Q: What does r²SCAN+rVV10 give for Cd28O5S23 (space group P-4m2, no. 115)?
A: The volume is 23.0 Å³/atom.

Task: estimate the r2SCAN meta-GGA result for cubic perovskite KTaO3.
Answer: energy of formation -2.93 eV/atom
When it is measured, the formation enthalpy is -1408 kJ/mol, or -2.919 eV/atom (perovskite, powder, calorimetry).

Task: estimate the r²SCAN+rVV10 result for Pm-3m Cu3Au(111) on Fm-3m Cu(111).
Answer: work of separation 3.05 J/m², shortest distance across 2.35 Å and contact potential 0.0569 eV

Task: estimate the r²SCAN+rVV10 with HSE06 band edges result for cubic YB6 (110) on a tetragonal GeO2 (110) substrate (remark: this method failed a lab check: a barrier's change between two metals on one substrate).
Answer: electron barrier -0.156 eV and hole barrier 3.91 eV

Task: estimate the r²SCAN with HSE06 band edges result for Pt3Si on SiGe(110).
Answer: electron barrier 0.818 eV and hole barrier 0.217 eV

Task: estimate the r²SCAN+rVV10 result for a TiO2 (110) (P42/mnm)/monoclinic HfS3 (001) junction.
Answer: work of separation 0.259 J/m², shortest distance across 2.90 Å and interface dipole -0.108 eV

Task: estimate the r²SCAN+rVV10 result for a cubic BaZrO3 (100)/cubic Si (110) junction, fit 2.
Answer: work of separation 1.07 J/m², shortest distance across 1.66 Å and interface dipole -1.41 eV

Q: What does r²SCAN+rVV10 with HSE06 band edges give for W(110) on ZrO2(001) (baddeleyite structure)?
A: The electron barrier is 1.15 eV.